Calculated properties

Compound; Space group; Case; observed; Functional; Result
(10-12) Rb2Te2 surface; P-62m; -; -; r²SCAN+rVV10; surface energy per unit area 0.31 J m-2
Ba3SbBO3; P63/mmc; -; -; phonons at Γ and the response to a field (r²SCAN+rVV10); "static relative permittivity supplied to AMSET 12.6; effective PO phonon energy ħω_PO 29 meV"
Co6H; P-31m; wavelength: 633, thickness: 10; -; DFT (r2SCAN); "minimum principal-axis plasma energy ħω_p,min 5.15 eV; median-to-maximum ratio of the plasma frequencies along the three principal axes 0.97; reflectivity at 633 nm 65 %; plasmonic FOM (−Re ε/Im ε) at 633 nm 0.18; L* 85; red–green coordinate a* 1"
Sr3Al2N4; Pnna; -; -; hybrid DFT (HSE06); calculated smallest direct band-gap energy E_g,dir 3.08 eV
ZnSc2Se4; Fd-3m; -; band gap = 1.35 eV (powder, diffuse reflectance); hybrid DFT (HSE06); calculated smallest direct band-gap energy E_g,dir 1.01 eV
KI3; Pnma; -; -; hybrid DFT (HSE06); calculated energy band gap 2.61 eV
(0001) Mg2Ga2Se4S surface; P-3m1; -; -; r²SCAN+rVV10; surface energy per unit area 0.13 J m-2
ordered Mg0.5Hg0.25Zn0.25S; I-42m; -; -; hybrid DFT (HSE06); magnetization M 0.00 μB per atom
CaYO(BO3); Pnma; -; -; hybrid DFT (HSE06); calculated smallest direct band-gap energy E_g,dir 6.06 eV
Pd2B; Pnnm; -; volume = 12.47 Å³/atom (diffraction); r²SCAN, at 300 K with vibrations; vibrationally corrected r²SCAN volume at 300 K 12.83 Å3/atom
(001) Tl2HfSeS2 surface; P21/m; -; -; r²SCAN+rVV10; surface energy per unit area 0.26 J m-2
NaGa4; I4/mmm; -; -; Meep, on r²SCAN; "extinction ratio of the wire-grid polariser at a wavelength of 193 nm 5.0 dB; optical transmission through the wire-grid polarizer (WGP) at 193 nm 27 %"